When rhombohedral AlBAs₂ [R3m, No. 160] is calculated with GW (G₀W₀@PBEsol), the theoretical smallest direct gap is 1.251 eV.
We ran AM05 on Rb2NiTe2 [Immm] (-2% uniaxial strain along [010]) and found that its average volume per atom is 33.2 A^3/atom.
We ran MACE-MPA-0 (machine-learned potential) on trigonal HfMoN₂ [P3m1, No. 156] (remark: without LO-TO splitting) and found that its top zone-centre optical mode is 487 1/cm.
We ran PBE+D3 on rutile GeO2 [P42/mnm] (at 10 GPa) and found that its average volume per atom is 9.3 A^3/atom. Measurements on GeO2 (P42/mnm) at ambient pressure find a volume of 9.26 Å³/atom (diffraction).
We ran DFT (LDA) on orthorhombic BiSbTe₃ [Immm, No. 71] (remark: doubtful: it includes the strain energy of another functional's geometry) and found that its ΔH_f is 0.00 eV atom⁻¹.
We ran DFT (PBE) on tetragonal NbWMo₂Si₈ [I4̄m2, No. 119] and found that its average volume per atom is 13.9 A^3/atom.
When rock-salt ZnO [Fm3̄m, No. 225] (under biaxial strain of +0.5% in the (001) plane) is calculated with hybrid DFT (HSE06), the theoretical smallest direct gap is 3.863 eV. In the lab, unstrained ZnO (P63mc) shows a band gap of 3.2 eV (bulk).
When CuAu-ordered InGaSb2 [P-4m2] is calculated with PET-MAD-S 1.6+D3(BJ) (machine-learned potential), the shear modulus (VRH average) is 23.87 GPa, the aggregate Young's modulus Y (VRH) is 61.07 GPa, the elastic stiffness c11 is 81.84 GPa, the elastic stiffness c12 is 19.81 GPa, the elastic stiffness c13 is 35.92 GPa and the elastic stiffness c33 is 67.75 GPa.
We ran DFT (PBE) on Cu3Au-type MnPt₃ and found that its average volume per atom is 15.2 A^3/atom. In the lab, it shows a volume of 14.80 Å³/atom (diffraction).
When tetragonal Sr₅Si₃ [I4/mcm, No. 140] (under biaxial strain of +1% in the (001) plane) is calculated with DFT (PBEsol), the strain energy E_s is 1.093 meV per atom and the mean in-plane normal stress in the tension-positive convention is 0.641 GPa.
We ran PET-OMAD-S (machine-learned potential) on monoclinic CuInW₂O₈ [C2/c, No. 15] (under biaxial strain of +0.5% in the (001) plane) and found that its strain energy E_s is 0.247 meV per atom and its mean in-plane normal stress in the tension-positive convention is 0.718 GPa.
We ran DFT (PBEsol) on trigonal SnSi₃ [P3m1, No. 156] (under an applied pressure of 3 GPa) and found that its theoretical electronic band gap is 0.00 eV.
We ran PET-OMAD-S+D3(BJ) (machine-learned potential) on trigonal HgZnS₂ [P3m1, No. 156] and found that its ΔH_f is -0.52 eV atom⁻¹.
We ran DFT (r2SCAN) on Zn4SeTe3 [P-4m2] and found that its theoretical electronic band gap is 1.62 eV.
We ran DFT (PBEsol) on hexagonal GeSnO₄ [P6₃, No. 173] and found that its m_h* (harmonic average over directions) is 3.276 m_0.
We ran PET-OMat-S (machine-learned potential) on 24R-ZnS (under biaxial strain of +3% in the (112̄0) plane) and found that its average volume per atom is 21.0 A^3/atom. Experimentally, unstrained ZnS (P63mc) has a volume of 19.81 Å³/atom (diffraction).
When trigonal MgCd₇S₆Se₂ [P3m1, No. 156] is calculated with DFT (r2SCAN), the crystallographic density D_x is 4.642 g/cm3, the mean nearest-neighbor separation is 2.544 Å, the unit-cell edge length a is 4.189 Å, the unit-cell parameter c is 27.34 Å and the average Cd-site bond length (4 nearest neighbors) is 2.576 Å.
We ran GFN1-xTB (tight binding) on hexagonal BN [P6̄m2, No. 187] (under biaxial strain of -1.5% in the (0001) plane) and found that its strain energy E_s is 14.62 meV per atom and its mean in-plane normal stress in the tension-positive convention is -17.48 GPa.
When InGaAl2P3As [Amm2] (Amm2 order with 100% unlike pairs) is calculated with GFN1-xTB (tight binding), the average volume per atom is 22.7 A^3/atom.
When cubic TiMo [Pm3̄m, No. 221] is calculated with DFT (r2SCAN), the near-Fermi-level density of states (DOS, window half-width ≈ 0.2 eV) is 1.715 states/eV per atom, the average electron speed at the Fermi level is 4.267 10⁵ m/s and the relative total energy (Pmm2 phase taken as zero) is 71.54 meV per atom.
When α-NaMnO₂ [C2/m, No. 12] is calculated with DFT (PBEsol) (remark: not the ground state), the maximum local spin moment is 3.593 μB. In the lab, NaMnO2 (C2/m) shows an ordered moment of 2.92 μB (for Mn, neutron powder diffraction).
When rhombohedral Nb₂CB [R3̄m, No. 166] is calculated with DFT (LDA), the near-Fermi-level density of states (DOS, window half-width ≈ 0.2 eV) is 0.396 states/eV per atom and the average electron speed at the Fermi level is 4.954 10⁵ m/s.
We ran rev-vdW-DF2 on H [Cmmm] (remark: doubtful) and found that its average volume per atom is 14.1 A^3/atom.
We ran vdW-DF on Sn3ReS6Se2 [P3m1] and found that its near-Fermi-level density of states (DOS, window half-width ≈ 0.4 eV) is 0.260 states/eV per atom.
When trigonal SnZnSSe [P3m1, No. 156] is calculated with DFT (PBE), the frequency of the lowest Γ-point optical mode (negative values denote imaginary frequencies) is 31.90 1/cm.
When Ta3Nb2C5 [R-3m] (-1% uniaxial strain along [11-20]) is calculated with DFT (PBEsol), the unit-cell edge length a is 3.138 Å, the unit-cell parameter c is 38.65 Å, the crystallographic density D_x is 11.99 g/cm3, the mean nearest-neighbor separation is 2.212 Å, the distance from niobium to the closest atom in its first coordination shell is 2.215 Å and the largest Nb–ligand distance in the first coordination shell is 2.234 Å.
We ran DFT (PBEsol) on tetragonal Pb₃Zr₂O₇ [I4/mmm, No. 139] (under an applied pressure of 6 GPa) and found that its theoretical smallest direct gap is 2.006 eV.
We ran SevenNet-l3i5 (machine-learned potential) on monoclinic Ga₂InBN₄ [Pm, No. 6] and found that its ΔH_f is -0.24 eV atom⁻¹.
We ran DFT (PBEsol) on In3GaS4 [Cmmm] (on the lattice of In3GaSe4) and found that its near-Fermi-level density of states (DOS, window half-width ≈ 0.2 eV) is 0.314 states/eV per atom.
We ran DFT (PBEsol) on LiCo2GaO4 [C2/m] (at 4 GPa) (remark: doubtful) and found that its near-Fermi-level density of states (DOS, window half-width ≈ 0.2 eV) is 0.112 states/eV per atom.
When clausthalite (PbSe) is calculated with DFT (PBEsol), the Poisson's ratio from the Hill-averaged bulk and shear moduli is 0.263, the speed of sound (longitudinal, polycrystalline) is 3.361 km s⁻¹, the polycrystalline transverse sound velocity is 1.906 km s⁻¹ and the Debye temperature from elastic constants is 207.0 K. Experimentally, PbSe (Fm-3m) has a Poisson's ratio of 0.29 (rock salt, ultrasonic sound velocity), a longitudinal speed of sound of 3220 m/s (NaCl type), a transverse speed of sound of 1750 m/s (300 K, ultrasonic pulse-echo) and a Debye temperature of 144 K.
When La2TiBiO6 [P4/mmm] is calculated with revPBE (remark: doubtful), the near-Fermi-level density of states (DOS, window half-width ≈ 0.2 eV) is 0.487 states/eV per atom.